DFT results

r2SCAN predicts that BaZn2AgGe (I4mm) has an E_form of -0.33 eV atom⁻¹.
r2SCAN predicts that Al8Sb5As3 (R3, No. 146) has an E_form of -0.22 eV atom⁻¹.
r2SCAN gives PtNiCu2 (P4/mmm, No. 123) an E_form of -0.07 eV atom⁻¹.
r2SCAN gives Y2HfZrN2O4 (C2, No. 5) an E_form of -3.05 eV atom⁻¹.
PET-OMat-S (machine-learned potential) gives ScCuMnGe2 (I-4m2, No. 119) an E_form of -0.36 eV atom⁻¹.
PBEsol predicts that GeSiN2O (Cc) has an E_form of -1.22 eV atom⁻¹.
As measured, VPt2 (Immm) has a formation enthalpy of -111.6 kJ/mol (direct synthesis calorimetry at 1473 K). r2SCAN+rVV10 gives MoPt2-type VPt2 an E_form of -0.60 eV atom⁻¹.
PBEsol gives Mg2Pd2Zn (Immm) an E_form of -0.54 eV atom⁻¹.
r2SCAN predicts that CdThF6 (Fm-3m, No. 225) has an E_form of -3.60 eV atom⁻¹.
LDA gives Mg2Cd4TeSSe4 (C2/m, No. 12) an E_form of -0.66 eV atom⁻¹.
r2SCAN predicts that SrCa2LaNi (P4/mmm, No. 123) has an E_form of -0.07 eV atom⁻¹.
PBEsol gives RhNiZn2 (Fm-3m, No. 225) an E_form of -0.34 eV atom⁻¹.
PBEsol gives V2MoN3 (R32) an E_form of -1.13 eV atom⁻¹.
LDA gives Cs2SrPb2Se4 (C2/m, No. 12) (remark: doubtful: it includes the strain energy of another functional's geometry) an E_form of -1.07 eV atom⁻¹.
LDA predicts that TaNb3C2As2 (P3m1, No. 156) (remark: doubtful: it includes the strain energy of another functional's geometry) has an E_form of -0.73 eV atom⁻¹.
optB88-vdW gives Hg5S2Se3 (R3m) (remark: doubtful: it includes the strain energy of another functional's geometry) an E_form of -0.13 eV atom⁻¹.
HSE06 predicts that In6NbSbTe4 (C2/m, No. 12) has an E_form of -0.02 eV atom⁻¹.
PBEsol predicts that Li2Ba2BiAs (P-6m2, No. 187) has an E_form of -0.92 eV atom⁻¹.
LAK predicts that CsGaH2 (Cmcm, No. 63) (remark: doubtful: it includes the strain energy of another functional's geometry) has an E_form of -0.35 eV atom⁻¹.
LDA predicts that Pb3MgS2Se2 (R-3m, No. 166) has an E_form of -0.74 eV atom⁻¹.
HSE06 predicts that Zn2Ga (P-3m1, No. 164) (remark: doubtful: it includes the strain energy of another functional's geometry) has an E_form of 0.04 eV atom⁻¹.
PBEsol predicts that Cd3PClI2 (Pm) has an E_form of -0.58 eV atom⁻¹.
LDA gives stannite-type Cu2ZnGeS4 (remark: doubtful: it includes the strain energy of another functional's geometry) an E_form of -0.56 eV atom⁻¹.
PET-OMAD-S (machine-learned potential) predicts that Mg2Zn2Se3Te (R3m, No. 160) has an E_form of -0.86 eV atom⁻¹.